Simulation summary

formula, space group, case, functional, result, observed
CaPd2Ga2, #139, -, GGA-PBEsol, K0 91 GPa, -
TlZn2Cl5, #227, -, HSE, calculated Eg (direct) 4.96 eV; calculated band gap with SOC 4.75 eV, -
K7AsS2, #63, -, an optimally tuned hybrid (PBE-based), tuned short-range Hartree–Fock exchange fraction 31.7 %; mean-square spread of the Wannier orbital chosen for optimal tuning 4.33 Å², -
W4Mo, I4/m, dilute Cu solute, r²SCAN, dissolution energy of copper 1.42 eV; copper solution energy E_sol at saturation 1.42 eV; misfit volume of Cu -3.1 Å³; ΔH_sol(saturation) − ΔH_sol(elemental reference) 0.00 eV, -
ThPdSn, #62, without spin polarization, r²SCAN, mass density 10.65 g/cm3; cohesive energy Ec 5.27 eV atom⁻¹; density of states at the Fermi energy 0.567 per eV per atom, -
BaCu2TiS4, P3121, -, r2SCAN+rVV10, calculated Eg (direct) 1.34 eV, -
HfSnO4, P21/c, -, r²SCAN, mass density 8.10 g/cm3; cohesive energy Ec 6.30 eV atom⁻¹, -
MnFe6Co, R-3m, -, r²SCAN, mass density 7.78 g/cm3; decomposition energy (negative if stable) 68 meV per atom; cohesive energy Ec 4.50 eV atom⁻¹; density of states at the Fermi energy 0.44 per eV per atom, -
Li3Ag4CuCd4In8S20, I-4, -, DD-r2SCANH with spin-orbit coupling, calculated band gap Eg 1.17 eV, -
W2NiRhB2, #31, -, r²SCAN, K0 334 GPa, -
B5C2N5, P-1, -, HSE, calculated band gap Eg 2.16 eV, -
RhNbO4, P-421m, -, r²SCAN, net spin moment 0.00 μ_B/atom, -
CuMoO4, #63, -, r²SCAN, K0 75 GPa, "CuMoO4 (α, P-1): bulk modulus 62 GPa (powder, third-order Birch-Murnaghan fit, B0' = 5.1, high-pressure XRD)"
Hf4ReMnIr2, #166, "(11-20) facet, without spin polarization", r²SCAN, specific surface energy 2.64 J m-2, -
RhPd3ZnIn3, #166, (11-23) facet, r²SCAN, specific surface energy 1.08 J m-2, -
Ba9Ge3N10, P63/m, -, r²SCAN, mass density 5.51 g/cm3; decomposition energy (negative if stable) 56 meV per atom; cohesive energy Ec 4.19 eV atom⁻¹, -
ZrMo2C2, #166, (0001) facet, "learned potential, on a structure that it relaxed and DFT didn't", "E_ads of CO (MLIP energy and geometry, no DFT relaxation) -1.79 eV", -
MgGa3Ru4(BO3)8, #148, -, r²SCAN, maximum local magnetic moment 0.78 Bohr magnetons; saturation magnetic polarisation Js 0.16 T; absolute DOS spin polarization at EF 100 %; energy change from FM to the most stable non-FM ordering 5 meV per magnetic atom, -
Sr5Ta4O15, #164, -, r2SCAN+rVV10, net spin moment 0.00 μ_B/atom, -
KZr18C9Br18, P-3m1, -, r²SCAN, K0 27 GPa, -
CaLaScHfO6, #4, -, r²SCAN, K0 167 GPa, -
BaSiN2, #146, -, HSE, calculated band gap Eg 1.91 eV, "BaSiN2 (Cmce): band gap 4.1 eV (powder, diffuse reflectance)"
Mn5GaN2, #65, -, r²SCAN, atomic volume 11.9 Å3/atom, -
Ag16Hg8PdGe8S31, #1, -, r2SCANh, calculated band gap Eg 1.82 eV, -